First-principles data

PET-OMAD-S (machine-learned potential) predicts that GaSb has a Vickers hardness (empirical model) of 3.937 GPa, a v_L (polycrystal) of 3.852 km/s, a v_t (polycrystal) of 2.162 km/s and an elastic-constant Debye temperature T_D of 234.5 K. When it is measured, the hardness is 450 kgf/mm² (zincblende), the longitudinal speed of sound is 4.26 km/s (298 K), the transverse speed of sound is 2.52 km/s and the Debye temperature is 265 K (bulk value).
DFT (PBE) predicts that gray tin (Sn) has a Vickers hardness (empirical model) of 3.096 GPa, a v_L (polycrystal) of 3.433 km/s, a v_t (polycrystal) of 1.956 km/s and an elastic-constant Debye temperature T_D of 194.6 K. When it is measured, the Debye temperature is 210 K (gray). When Sn (I41/amd) is measured, the longitudinal speed of sound is 3.3 km/s (isotropic) and the transverse speed of sound is 1.67 km/s (298 K). When Sn (phase not stated) is measured, the Knoop hardness is 7.1 kgf/mm² (polycrystal, 100 g load).
DFT (PBEsol) predicts that Ge has a Vickers hardness (empirical model) of 7.127 GPa, a v_L (polycrystal) of 5.003 km/s, a v_t (polycrystal) of 2.999 km/s and an elastic-constant Debye temperature T_D of 347.5 K. Experimentally, it has a Knoop hardness of 800 kgf/mm² (diamond, 298 K), a longitudinal speed of sound of 5.41 km/s, a transverse speed of sound of 3.1 km/s (293 K) and a Debye temperature of 360 K (approximate value).
PET-MAD-S 1.6+D3(BJ) (machine-learned potential) gives γ-Si3N4 a Vickers hardness (empirical model) of 39.65 GPa, a v_L (polycrystal) of 12.59 km/s, a v_t (polycrystal) of 8.021 km/s and an elastic-constant Debye temperature T_D of 1304 K. Experiment gives Si3N4 (Fd-3m) a Vickers hardness of 35 GPa (γ, spinel), a longitudinal speed of sound of 12.55 km/s (cubic spinel (gamma), ceramic, Brillouin scattering) and a transverse speed of sound of 7.84 km/s (cubic spinel (gamma), ceramic, Brillouin scattering). Experiment gives Si3N4 (phase not stated) a Debye temperature of 1150 K.
DFT-LDA predicts that ordered InSb0.75P0.25 in P-43m, no. 215 has a Vickers hardness (empirical model) of 3.521 GPa, a v_L (polycrystal) of 3.826 km/s, a v_t (polycrystal) of 2.037 km/s and an elastic-constant Debye temperature T_D of 214.3 K.
PET-OMAD-S+D3(BJ) (machine-learned potential) predicts that InP has a Vickers hardness (empirical model) of 4.716 GPa, a v_L (polycrystal) of 4.794 km/s, a v_t (polycrystal) of 2.524 km/s and an elastic-constant Debye temperature T_D of 288.6 K. Experiment gives it a nanoindentation hardness of 5.1 GPa, a longitudinal speed of sound of 5.13 km/s, a transverse speed of sound of 3.1 km/s and a Debye temperature of 321 K.
DFT-LDA gives Sn5C3 in P-43m a Vickers hardness (empirical model) of 7.937 GPa, a v_L (polycrystal) of 4.962 km/s, a v_t (polycrystal) of 2.769 km/s and an elastic-constant Debye temperature T_D of 343.6 K.
DFT (PBE) predicts that InSb has a Vickers hardness (empirical model) of 2.879 GPa, a v_L (polycrystal) of 3.399 km/s, a v_t (polycrystal) of 1.883 km/s and an elastic-constant Debye temperature T_D of 188.2 K. Experiment gives it a microindentation hardness of 2.21 GPa (zinc blende, 20 g load, PMT-3 microhardness tester), a longitudinal speed of sound of 3.8 km/s, a transverse speed of sound of 1.91 km/s (293 K) and a Debye temperature of 202 K.
GFN1-xTB (tight binding) gives zinc blende AlP a Vickers hardness (empirical model) of 5.714 GPa, a v_L (polycrystal) of 7.361 km/s, a v_t (polycrystal) of 4.114 km/s and an elastic-constant Debye temperature T_D of 490.2 K. In experiments on AlP (F-43m), the microindentation hardness is 5.5 GPa and the Debye temperature is 687 K (300 K).
PET-MAD-S 1.6 (machine-learned potential) gives Al4PN3 in P-43m, no. 215 a Vickers hardness (empirical model) of 15.27 GPa, a v_L (polycrystal) of 10.10 km/s, a v_t (polycrystal) of 5.826 km/s and an elastic-constant Debye temperature T_D of 827.5 K.
PET-OMAD-S (machine-learned potential) gives GaP a Vickers hardness (empirical model) of 6.794 GPa, a v_L (polycrystal) of 5.769 km/s, a v_t (polycrystal) of 3.289 km/s and an elastic-constant Debye temperature T_D of 400.3 K. As measured, it has a Knoop hardness of 8.34 GPa, a longitudinal speed of sound of 6.3 km/s, a transverse speed of sound of 3.75 km/s and a Debye temperature of 460 K (zincblende, 300 K).
MACE-MPA-0+D3(BJ) (machine-learned potential) gives AlSb a Vickers hardness (empirical model) of 3.841 GPa, a v_L (polycrystal) of 4.734 km/s, a v_t (polycrystal) of 2.441 km/s and an elastic-constant Debye temperature T_D of 265.1 K. As measured, it has a Knoop hardness of 4 GPa, a longitudinal speed of sound of 4.85 km/s (298 K), a transverse speed of sound of 2.84 km/s and a Debye temperature of 292 K (referred to 0 K).
PET-OMAD-S (machine-learned potential) predicts that GaAs has a Vickers hardness (empirical model) of 5.658 GPa, a v_L (polycrystal) of 4.635 km/s, a v_t (polycrystal) of 2.662 km/s and an elastic-constant Debye temperature T_D of 310.9 K. In the lab, it shows a microindentation hardness of 721 kgf/mm² (zinc blende, 20 g load, PMT-3 microhardness tester), a longitudinal speed of sound of 5.2 km/s (293 K), a transverse speed of sound of 3.35 km/s (300 K) and a Debye temperature of 350 K.
DFT (PBE) gives In4PN3 in P-43m a Vickers hardness (empirical model) of 6.211 GPa, a v_L (polycrystal) of 5.061 km/s, a v_t (polycrystal) of 2.633 km/s and an elastic-constant Debye temperature T_D of 331.0 K.
PET-MAD-S 1.6 (machine-learned potential) gives GaB3P4 in P-43m a Vickers hardness (empirical model) of 16.83 GPa, a v_L (polycrystal) of 9.159 km/s, a v_t (polycrystal) of 5.683 km/s and an elastic-constant Debye temperature T_D of 781.6 K.
DFT (PBEsol) predicts that Sn7Si in P-43m (remark: doubtful) has a Vickers hardness (empirical model) of 2.748 GPa, a v_L (polycrystal) of 3.583 km/s, a v_t (polycrystal) of 1.834 km/s and an elastic-constant Debye temperature T_D of 190.8 K.
MACE-MPA-0 (machine-learned potential) gives Si a Vickers hardness (empirical model) of 7.425 GPa, a v_L (polycrystal) of 8.158 km/s, a v_t (polycrystal) of 4.641 km/s and an elastic-constant Debye temperature T_D of 561.9 K. In the lab, it shows a Vickers hardness of 1100 kgf/mm², or 10.79 GPa, a longitudinal speed of sound of 9 km/s (cubic), a transverse speed of sound of 5420 m/s (average value) and a Debye temperature of 625 K (approximate value).
CHGNet 0.3.0 (machine-learned potential) gives C in Fd-3m, no. 227 a Vickers hardness (empirical model) of 37.08 GPa, a v_L (polycrystal) of 13.58 km/s, a v_t (polycrystal) of 8.377 km/s and an elastic-constant Debye temperature T_D of 1540 K. In experiments on it, the Knoop hardness is 7000 kgf/mm² (diamond, natural), the longitudinal speed of sound is 18.3 km/s (diamond, average longitudinal velocity), the transverse speed of sound is 12.304 km/s (cubic, 0 K) and the Debye temperature is 2200 K (diamond, approximate value).
MACE-MPA-0 (machine-learned potential) gives AlN in F-43m a Vickers hardness (empirical model) of 17.52 GPa, a v_L (polycrystal) of 10.66 km/s, a v_t (polycrystal) of 6.043 km/s and an elastic-constant Debye temperature T_D of 907.5 K. In the lab, AlN (P63mc) shows a Vickers hardness of 1225 kgf/mm² (298 K) and a longitudinal speed of sound of 10.4 km/s. In the lab, AlN (wurtzite, P63mc) shows a transverse speed of sound of 6333 m/s and a Debye temperature of 680 °C.
PET-OMat-S (machine-learned potential) gives c-BP a Vickers hardness (empirical model) of 22.56 GPa, a v_L (polycrystal) of 10.89 km/s, a v_t (polycrystal) of 7.111 km/s and an elastic-constant Debye temperature T_D of 1021 K. Measurements on it find a Knoop hardness of 3200 kgf/mm² (sphalerite) and a Debye temperature of 982 K.
RPBE+D3 gives InB3As4 in P-43m, no. 215 (remark: doubtful) a Vickers hardness (empirical model) of 8.978 GPa, a v_L (polycrystal) of 5.673 km/s, a v_t (polycrystal) of 3.340 km/s and an elastic-constant Debye temperature T_D of 425.2 K.
PET-OMAD-S (machine-learned potential) predicts that zinc blende BN has a Vickers hardness (empirical model) of 50.93 GPa, a v_L (polycrystal) of 15.20 km/s, a v_t (polycrystal) of 9.789 km/s and an elastic-constant Debye temperature T_D of 1775 K. Experiment gives it a Knoop hardness of 5000 kgf/mm² (cubic, approximate), a longitudinal speed of sound of 16000 m/s, or 16 km/s (zinc blende, orientational average, inelastic X-ray scattering), a transverse speed of sound of 11200 m/s (zinc blende, orientational average, inelastic X-ray scattering) and a Debye temperature of 1860 K (calorimetric, T→0 limit from published cryogenic heat capacities).
GFN1-xTB (tight binding) gives zinc blende GaN a Vickers hardness (empirical model) of 8.224 GPa, a v_L (polycrystal) of 5.618 km/s, a v_t (polycrystal) of 3.180 km/s and an elastic-constant Debye temperature T_D of 448.9 K. Experiment gives GaN (F-43m) a Knoop hardness of 1830 kgf/mm² (zincblende). Experiment gives GaN (P63mc) a longitudinal speed of sound of 7.8 km/s (from the single-crystal elastic constants), a transverse speed of sound of 4.444 km/s (single crystal, average of measured single-crystal elastic constants) and a Debye temperature of 608 K.